Compound & Symmetry & Case & experiment & Functional & Remark & Result \\
\hline
Zn₂TiGeO₆ & R3 & - & - & PBEsol & - & electron band mass 1.58 m₀ \\
hcp Fe & - & - & Fe (α, Im-3m): bulk modulus 170 GPa & MACE-MPA-0 (machine-learned potential) & - & bulk modulus B0 203 GPa \\
Pb₂SiN₂Cl₂ & C2/m & at a pressure of 4 GPa & - & HSE06@PBE & - & computed lowest direct bandgap 3.438 eV \\
rock-salt InN & Fm3̄m & - & bulk modulus 170 GPa & LDA & - & bulk modulus B0 189 GPa \\
cadmium iodide (CdI₂) & - & 2D sheet & - & HSE06 & - & computed band gap Eg 3.53 eV \\
ordered Si₀.₅Ge₀.₅ & Pmma & +3.6% [001] uniaxial strain & - & PBEsol & - & average volume per atom 21.8 Å3/atom \\
WNb2VO8 & Pm & -1.5% uniaxial strain along [100] & - & PET-OMat-S (machine-learned potential) & doubtful: it relaxed to a cell whose proportions differ from the given one's by over 8% & E_strain 0.978 meV/atom; uniaxial stress σ (positive in tension) -1.681 GPa \\
ilmenite-type ZnSiO3 & R-3 & - & - & r2SCAN+rVV10 & doubtful: it includes the strain energy of another functional's geometry & E − E(C2/m) -93.88 meV/atom \\
cobalt phosphide (CoP₃) & Im3̄ & +0.75% isotropic strain within the (111) plane & - & LDA & doubtful & electronic density of states near the Fermi level (within about 0.4 eV) 0.058 states/eV per atom \\
BaSrTi2O6 & Pm & -1.2% biaxial strain in the (001) plane & BaSrTi2O6 (alloy, Pm-3m): smallest direct gap 3.96 eV (film, optical transmittance) & PBE & - & computed lowest direct bandgap 2.666 eV \\
Ga₂Sb₂PAs₃ & Cm & - & - & PBEsol & doubtful & electronic density of states near the Fermi level (within about 0.2 eV) 0.098 states/eV per atom \\
copper scandium aluminum oxide (Cu₂ScAlO₄) & C2/m & -1% [010] uniaxial strain & - & PBE & - & electron band mass 0.65 m₀ \\
WSiC₂ & R3m & - & - & r²SCAN & doubtful: it includes the strain energy of another functional's geometry & ΔHf 0.25 eV per atom \\
InBAs₂ & P4̄m2 & +1.5% isotropic strain within the (001) plane & - & LDA & - & wavenumber of the lowest-lying optical phonon at the Brillouin zone centre (negative if imaginary) 77.38 cm⁻¹ \\
B2 YZn & Pm-3m & - & melting point 1378 K & PBEsol & - & electronic density of states near the Fermi level (within about 0.2 eV) 1.147 states/eV per atom; ⟨vF⟩ 2.932 10⁵ m/s; melting point 1295 K \\
SnGeSeTe & R3m & +0.5% isotropic strain within the (112̄0) plane & - & LDA & doubtful & directionally averaged hole effective mass (harmonic mean) 0.175 m₀ \\
SnSSe & - & 2D sheet & - & r²SCAN & doubtful & EA 5.31 eV \\
NbSi6C7 & R3m & -1% biaxial strain in the (0001) plane & - & CHGNet 0.3.0 (machine-learned potential) & - & average volume per atom 10.9 Å3/atom \\
lead zirconium niobium oxide (Pb₃ZrNb₂O₉) & P4mm & +1.6% [001] uniaxial strain & - & PBEsol & - & electronic density of states near the Fermi level (within about 0.4 eV) 0.292 states/eV per atom; E_strain 2.215 meV/atom; uniaxial stress σ (positive in tension) 3.182 GPa \\
Sr6CN2S & P4/mmm & - & - & PBEsol & - & volumetric mass density 4.046 g/cm3; mean NN distance 2.675 Å; unit cell dimension a 4.950 Å; c 10.01 Å; average S-site bond length (12 nearest neighbors) 3.643 Å \\
ScInN2 & P4/mmm & - & - & r²SCAN & - & single-crystal elastic constant C33 315.9 GPa; single-crystal elastic constant C44 141.9 GPa \\
WNbSe₂Te₂ & P3m1 & under biaxial strain of +1.6% in the (0001) plane, other dimensions fixed & - & rev-vdW-DF2 & doubtful & electronic density of states near the Fermi level (within about 0.4 eV) 0.477 states/eV per atom \\
CdI2-type FeI₂ & - & - & a = 4.048, c = 6.764 Å (CdI2 type), density 5.31 g/cm³ (given as specific gravity) & r2SCAN+rVV10 & - & unit cell dimension a 4.001 Å; c 6.729 Å; volumetric mass density 5.511 g/cm3; mean NN distance 2.816 Å; shortest bond length from I to its first coordination sphere 2.816 Å; longest center-to-vertex distance in the I coordination polyhedron 2.816 Å \\
Sr3NP & Pm-3m & - & - & HSE06@PBE & - & computed band gap Eg 1.51 eV \\